DFT results

compound  symmetry  case  method  remark  result  measured
hcp magnesium  P63/mmc  -  LDA  -  atomic volume 22 A^3/atom  volume 23.79 Å³/atom (diffraction)
zincblende gallium arsenide  F-43m  at 2 GPa  PBEsol  -  Poisson's ratio (Hill) 0.264; longitudinal sound speed in the polycrystalline material 5.027 km/s; isotropic aggregate VS 2.845 km/s; θD from elastic constants 335.7 K  GaAs (F-43m) at ambient pressure: Poisson's ratio 0.25, longitudinal speed of sound 5.15 km/s (acoustic velocity for backward Brillouin scattering), transverse speed of sound 3.35 km/s (300 K), Debye temperature 344 K (0 K)
Pt5AlP  P4/mmm  -  PBEsol  without LO-TO splitting  top zone-centre optical mode 364 cm^-1  -
rock-salt RbI  Fm-3m  -  PBEsol  -  cell parameter a 7.299 Å; theoretical density 3.627 g cm⁻³; mean NN distance 3.650 Å; minimum first-shell distance around I 3.650 Å; longest I bond length in the first coordination shell 3.650 Å  a = 7.34 Å, density 3.55 g/cm³ (cubic, 298 K)
c-boron phosphide  -  -1.5% uniaxial strain along [110]  PET-MAD-S 1.6 (machine-learned potential)  -  E(ε) − E(0) 3.056 meV atom⁻¹; longitudinal stress in uniaxial tension (+) or compression (−) -5.721 GPa  -
Sc-Au-Al compound ScAuAl  P63mc  -  PET-OMat-S (machine-learned potential)  -  C44 42.22 GPa; Poisson's ratio (Hill) 0.288; longitudinal sound speed in the polycrystalline material 4.360 km/s; isotropic aggregate VS 2.378 km/s; θD from elastic constants 298.3 K  -
hafnium molybdenum vanadium carbide (HfMoVC2)  R3m  -  PBEsol  -  ab-plane ρ × λ 16.34 10⁻¹⁶ Ω m²; ρ0λ along c 18.01 10⁻¹⁶ Ω m²; Poisson's ratio (Hill) 0.254; longitudinal sound speed in the polycrystalline material 6.596 km/s; isotropic aggregate VS 3.786 km/s; θD from elastic constants 549.9 K  -
cesium sodium sulfide (CsNaS)  P4/nmm  at 1.5 GPa  HSE06@PBE  -  calculated energy gap 3.7 eV  -
GaInBP3  Imm2  -  HSE06  -  calculated energy gap 1.2 eV  -
CsAu3Te2  P-3m1  -  PBEsol  -  orientationally averaged effective hole mass (harmonic average) 0.606 m_e; arithmetic mean of the Voigt and Reuss shear moduli 5.39 GPa; modulus of elasticity (Hill average) 14.09 GPa; C11 21.49 GPa; C12 9.73 GPa  -
berndtite (tin disulfide)  P-3m1  +1% biaxial strain in the (0001) plane  r²SCAN+D3(BJ)  -  me* 0.43 m_e  -
β-cristobalite silica  I-42d  -4.5% biaxial strain in the (110) plane, other dimensions held  optB88-vdW  -  E(ε) − E(0) 17.61 meV atom⁻¹; avg. in-plane stress (+ = tension) -4.653 GPa  -
zinc silicon nitride  R3m  +1.5% biaxial strain in the (0001) plane, other dimensions held  PBE+D3(BJ)  -  mean NN distance 1.793 Å; minimum first-shell distance around Si 1.660 Å; longest Si bond length in the first coordination shell 1.660 Å  -
rhodium  Fm-3m  at 20 GPa  PET-OMAD-S (machine-learned potential)  -  longitudinal sound speed in the polycrystalline material 7.220 km/s; isotropic aggregate VS 4.096 km/s; θD from elastic constants 581.1 K  Rh (Fm-3m) at ambient pressure: longitudinal speed of sound 6.194 km/s (298 K), transverse speed of sound 3.64 km/s, Debye temperature 480 K (0 K)
InAlP2  P3m1  -  PBEsol on HSE06 bands+SOC  -  direction-averaged μe at room temperature 158.4 cm²/(V s); mobility of electrons within the basal plane at room temperature 157.9 cm²/(V s); electron mobility parallel to c at room temperature 159.5 cm²/(V s); isotropically averaged hole mobility (T = 300 K) 148.1 cm²/(V s); in-plane (ab) hole mobility at room temperature 183.8 cm²/(V s); μh along c at room temperature 76.85 cm²/(V s)  Al0.5In0.5P (alloy, F-43m): electron mobility 400 cm²/(V s) (1e+17 carriers per cm³, 300 K, n-type, Se-doped)
dibarium nitride  R-3m  -2.4% biaxial strain in the (0001) plane  r2SCAN  -  cell parameter a 3.917 Å; lattice constant c 23.12 Å; theoretical density 4.681 g cm⁻³; mean NN distance 2.719 Å; minimum first-shell distance around N 2.719 Å; longest N bond length in the first coordination shell 2.719 Å  unstrained Ba2N (R-3m): a = 4.029, c = 22.425 Å (293 K, diffraction)